Calculated properties

When rhombohedral Mo4Nb (R-3m) is calculated with HISS, the volume is 15.7 Å³ per atom. When HfO2 (monoclinic, P21/c) at ambient pressure is measured, the band gap is 5.8 eV. We ran vdW-DF2 on monoclinic HfO2 (at 6 GPa) and found that its computed band gap is 4.03 eV. When BeO (P63mc) is measured, the transverse speed of sound is 7.3 km/s. When BeO (hexagonal, P63mc) is measured, the Poisson's ratio is 0.26 (ceramic, 99.5% pure) and the Debye temperature is 1260 K. When BeO (wurtzite, P63mc) is measured, the longitudinal speed of sound is 12.157 km/s (298 K, Hill average from single-crystal constants, ultrasonic pulse). We ran DFT (LDA) on BeO (P42/mnm) and found that its elastic constant C33 is 488.3 GPa, its elastic constant C44 is 135.7 GPa, its Poisson's ratio (Hill average) is 0.246, its longitudinal speed of sound in a polycrystal is 11.53 km/s, its transverse speed of sound in a polycrystal is 6.694 km/s and its elastic Debye temperature is 1160 K. We ran optB88-vdW on monoclinic V2WTaC4 (P2/m) and found that its density of states within about 0.2 eV of the Fermi level is 0.487 states/eV per atom. When monoclinic Hf3Se4Te2 (C2/m) (-4.5% biaxial strain in the (100) plane, other dimensions held) is calculated with rVV10 (remark: without LO-TO splitting), the highest zone-center phonon frequency is 215 cm⁻¹. When orthorhombic Sn2Pb2SSe3 (Pmm2) is calculated with DFT-r2SCAN, the formation energy is -0.53 eV per atom. In the lab, TeO2 (P41212) shows a smallest direct gap of 3.79 eV (alpha-TeO2 (paratellurite), powder, diffuse reflectance spectroscopy). When α-TeO2 (P41212) is calculated with HISS+SOC, the computed smallest direct gap is 4.700 eV. When tetragonal AsOBr (P4/nmm) is calculated with DFT (LDA) (remark: doubtful: it includes the strain energy of another functional's geometry), the formation energy is -1.00 eV per atom.